Calculated properties

PBEsol predicts that Cs2H2SSe (No. 6) (on the lattice of Rb2H2SSe) has an average ε∞ of 3.427 and a polarization-averaged long-wavelength refractive index of 1.851.
r2SCAN predicts that Cd2MnTe3 (No. 186) (remark: not the ground state) has a hole eff. mass (directional harmonic avg.) of 0.273 m₀ and a max. atomic spin moment ms of 4.591 μ_B.
r²SCAN+D3(BJ)-ATM gives O6Sr2TiZr (No. 12) (+1.6% biaxial strain in the (001) plane) a total (electronic + ionic) dielectric constant of 101.0.
Experimentally, unstrained Bi2Te3 (R-3m) has a volume of 33.95 Å³/atom (diffraction). rVV10 gives rhombohedral Bi2Te3 (R-3m) (-2.4% uniaxial strain along [1-100]) a mean atomic volume of 35.8 A^3/atom.
LAK predicts that BaNb2O6 (No. 55) has a CBM effective mass of 0.93 m₀.
PBEsol gives Ag4Al3GaZr4 (No. 44) (remark: doubtful: it relaxed to a cell whose proportions differ from the given one's by over 8%) a formation energy of -0.35 eV/atom.
TASK gives Ba6Bi3Br2I (No. 12) a hole eff. mass (directional harmonic avg.) of 0.861 m₀.
HISS gives AgAu2Zn (No. 225) (at 16 GPa) a mean atomic volume of 15.2 A^3/atom.
PBEsol predicts that Br2Cl4Cs2Zr (No. 12) (remark: doubtful) has a CBM effective mass of 2.06 m₀.
HISS predicts that Au2BaCdZn (No. 22) has a mean atomic volume of 24.9 A^3/atom.
HSE06 predicts that Rh3V2 (No. 71) (at 16 GPa) has a density of states N(E) averaged over approximately EF ± 0.2 eV of 0.644 states/eV per atom.
DD-RSH-CAM predicts that LaLiTe2 (No. 166) has a calculated bandgap energy of 1.78 eV.
When Ir3Ti (Pm-3m) at ambient pressure is measured, the volume is 14.36 Å³/atom (diffraction). rSCAN gives L12 Ir3Ti (No. 221) (at 2 GPa) a mean atomic volume of 14.3 A^3/atom.
PET-OMat-S (machine-learned potential) predicts that HgMgSe2 (No. 122) (+2% uniaxial strain along [001], other dimensions held) (remark: without LO-TO splitting) has a top zone-centre optical mode of 265 1/cm.
MN15 gives AlCa4Ga3O10 (No. 42) (remark: doubtful: it includes the strain energy of another functional's geometry) an energy of mixing ΔE_mix (reference states: Ca2Al2O5 and Ca2Ga2O5, both in space group Fmmm) of 7.884 meV/atom.
HISS gives I2Lu2Pb (No. 166) a calculated Eg (direct) of 1.323 eV.
Experimentally, B2Ti (P6/mmm) has a volume of 8.59 Å³/atom (diffraction). PBEsol gives AlB2-type B2Ti (No. 191) a mean atomic volume of 8.4 A^3/atom.
OFR2 predicts that Ag2MgSc3 (No. 123) has a mean atomic volume of 20.6 A^3/atom.
In experiments on unstrained CuLaO2 (R-3m), the volume is 18.10 Å³/atom (diffraction). MACE-MPA-0 (machine-learned potential) predicts that delafossite CuLaO2 (+3% uniaxial strain along [11-20]) has a mean atomic volume of 18.7 A^3/atom.
HSE06 gives AgSb3 (No. 123) (on the lattice of AgIn3) a calculated bandgap energy of 0.00 eV.
PBEsol predicts that Cl2HK3 (No. 164) (+1.5% uniaxial strain along [11-20]) (remark: without LO-TO splitting) has a top zone-centre optical mode of 608 1/cm.
HSE06 gives CdZn2In2O6 (R3m) (+3% biaxial strain in the (11-20) plane) (remark: without LO-TO splitting) a top zone-centre optical mode of 689 1/cm.
r2SCAN gives IrMoSr (No. 129) a mean atomic volume of 24.2 A^3/atom.
PET-OMAD-S (machine-learned potential) predicts that GaO6Y3 (No. 146) has a compression modulus of 146 GPa.
PBEsol gives MgBe2Se2S (Cc) an average ε∞ of 5.487 and a polarization-averaged long-wavelength refractive index of 2.342.
r2SCAN gives Ca6OSn2 (No. 225) a calculated bandgap energy of 0.44 eV.
HSE06 predicts that As2Ir2Sr (No. 139) has a density of states N(E) averaged over approximately EF ± 0.2 eV of 0.342 states/eV per atom.
LAK gives K2Na2HgAs2 (R-3m) a formation energy of -0.45 eV/atom.
MACE-MPA-0 (machine-learned potential) predicts that BiS2Sc (No. 15) has a compression modulus of 57 GPa.
r2SCAN gives Ca3SSe2 (Immm) a mean atomic volume of 25.2 A^3/atom.
GLLB-SC gives MgSb2 (No. 98) a calculated bandgap energy of 1.54 eV.
r2SCAN gives CaHN (No. 107) a total (electronic + ionic) dielectric constant of 14.0.